Computed values

Compound	Space group	System	Method	Result	experimental value
Fe3Ni	P4/mmm	-	DFT (r2SCAN)	ρ_calc 8.11 g/cc; ΔE vs. competing phases 23 meV per atom; atomization energy per atom 4.70 eV per atom; N(EF) 0.56 per eV per atom	-
RaTe	P63/mmc	-	r2SCAN+rVV10	ΔHf -1.80 eV per atom	-
Sr2CoO3Cl	P2/c	-	r2SCAN+U	largest atom-resolved magnetic moment 2.82 μB; magnetization 0.00 T; FM stabilisation energy against the most favourable competing order -176 meV per magnetic atom	Sr2CoO3Cl (P4/nmm): ordered moment = 2.82 μB (for Co, 3 K, neutron powder diffraction)
Nb2Ni3Be12Ga2	R-3m	-	DFT (r2SCAN)	magnetic moment per atom 0.00 μB per atom	-
CsAuI2Cl	I4/mmm	-	hybrid DFT (HSE06)	calculated bandgap 1.01 eV	-
Cs2FeO3	Cmcm	-	r2SCAN+U	ρ_calc 5.29 g/cc	-
Ba2La2Mn4O11	Cmmm	pair: Ba La	a learned potential	lowest two-atom swap energy from a machine-learned potential (MLIP-relaxed cells, no DFT relaxation) 1.11 eV; lowest alternative site-ordering energy with the crystal as zero, by MLIP on cells optimised with the MLIP and not DFT (smallest cells, or any cell when clearly below zero) 22 meV per atom	-
Y4Pt3As4	Imm2	-	DFT (PBE)	ΔHf -1.23 eV per atom	-
Sr5Y2Mn2O10	R-3m	-	r2SCAN+U	magnetic moment per atom 0.00 μB per atom	-
BiSCl	Pnma	-	hybrid DFT (HSE06)	calculated direct band gap 2.80 eV	band gap = 1.89 eV (SbSI type)
AlB2-type TaB2	-	-	DFT (r2SCAN)	ρ_calc 12.30 g/cc; ΔE vs. competing phases 64 meV per atom; atomization energy per atom 7.46 eV per atom; N(EF) 0.31 per eV per atom	density = 12.6 g/cm³ (AlB2 type, X-ray), cohesive energy = 502.9 kcal/mol (derived from the formation enthalpy)
K2Ni2F9	P1	-	r2SCAN+U	volume per atom 13.9 Å³/atom	-
CeRuRh2B	P4/mmm	-	DFT (r2SCAN)	volume per atom 14.8 Å³/atom	-
LaRh3In2	P6/mmm	-	DFT (r2SCAN)	ΔHf -0.57 eV per atom	-
Mn2CrCl6	Pnnm	-	DFT (r2SCAN)	volume per atom 22.3 Å³/atom	-
Cr2O(PO4)	I41/amd	-	DFT (PBE)	magnetic moment per atom 0.00 μB per atom	-